Calculated properties

We ran HSE06 on Cu2Al2SeS3 [C2] and found that its cell volume per atom is 19.4 A^3/atom.

When Ag₂BaTe₂ [I4/mmm, tetragonal] is calculated with HSE06, the cell volume per atom is 29.5 A^3/atom.

When PbSn [R-3m] (-3% uniaxial strain along [1-100]) is calculated with r2SCAN, the cell volume per atom is 38.3 A^3/atom.

We ran PBEsol on BiAgSr [P6₃mc, hexagonal] and found that its cell volume per atom is 28.1 A^3/atom. As measured, BiAgSr (P63/mmc) has a volume of 29.10 Å³/atom (diffraction).

We ran r2SCAN on La₂Ag₂ON₃ [Pm, monoclinic] and found that its cell volume per atom is 15.1 A^3/atom.

We ran r2SCAN+SOC on BiRb₂SbO₄ [C2, monoclinic] (uniaxial strain ∥ [100]: -3%) and found that its cell volume per atom is 21.1 A^3/atom.

When MoW₂Nb₃ [P2/m, monoclinic] is calculated with r2SCAN+SOC, the cell volume per atom is 16.8 A^3/atom.

We ran PBEsol on TiB₃N₄ [Pm, monoclinic] and found that its cell volume per atom is 7.7 A^3/atom.

We ran MACE-MPA-0 (machine-learned potential) on NbAg4 [I4/m] and found that its cell volume per atom is 18.0 A^3/atom.

We ran vdW-DF2 on ordered In₀.₂₅Ga₀.₂₅Al₀.₅Sb [I-4, tetragonal] and found that its cell volume per atom is 34.2 A^3/atom.

We ran r2SCAN on Ni₂Cu₃Ru [P3m1, trigonal] and found that its cell volume per atom is 11.7 A^3/atom.

When TiRu2RhAl2 [P4mm] is calculated with PET-OMat-S (machine-learned potential), the cell volume per atom is 14.0 A^3/atom.